{"formula": "LiInO", "sg": "C2/m", "xc": "DFT-PBE", "softest optical mode frequency at q = 0 (negative if unstable) [cm^-1]": -174.3}
{"formula": "Al4P3As", "sg": "Amm2", "xc": "DFT-PBE", "cell volume per atom [Å^3/atom]": 21.5}
{"formula": "HgZnSeTe", "sg": "P3m1", "xc": "Stillinger-Weber (force field)", "softest optical mode frequency at q = 0 (negative if unstable) [cm^-1]": 57.66}
{"formula": "NiPdCo5", "sg": "Cm", "xc": "BLYP", "magnetization M [μB/atom]": 1.34}
{"formula": "Hf2ScNaO6", "sg": "I-42m", "xc": "PW91", "remark": "doubtful", "effective mass of electrons [m_0]": 4.34}
{"formula": "GeSb2Se2Te2", "case": "free-standing 2D crystal, biaxial in-plane strain ε = -1.5%", "xc": "DFT-PBE", "calculated bandgap [eV]": 0.52}
{"formula": "1T-HfS2", "case": "-1% isotropic strain within the (0001) plane", "xc": "PBE+D3(BJ)", "static ε_r": 30.6, "experimental value": "unstrained HfS2 (CdI2 type, P-3m1): static permittivity = 23.1 (in the basal plane, 298 K, infrared reflectance)"}
{"formula": "Hf2ZrSnO8", "sg": "Pmm2", "xc": "DFT-PBEsol", "remark": "doubtful", "hole conductivity effective mass (directional harmonic mean) [m_0]": 1.578}
{"formula": "SnCdCl4", "sg": "C2/m", "case": "using the PbSnCl4 cell parameters", "xc": "rev-vdW-DF2", "average nearest-neighbour interatomic distance [Å]": 2.771, "average nearest-neighbor distance at the 6-coordinate Cd site [Å]": 2.761}
{"formula": "GaAlAsSb", "sg": "R3m", "case": "at 3 GPa", "xc": "GW (G0W0 from PBE)", "calculated bandgap [eV]": 1.08}
{"formula": "ZnGePAs", "sg": "I212121", "case": "-1% uniaxial strain along [010]", "xc": "PBE+D3(BJ)", "calculated bandgap [eV]": 0.57}
{"formula": "Te-I", "xc": "PBEsol+D3", "remark": "without LO-TO splitting", "highest phonon wavenumber at q = 0 (without LO–TO splitting) [cm^-1]": 128, "experimental value": "highest zone-centre phonon = 141.1 cm⁻¹ (hexagonal (trigonal) tellurium, Raman)"}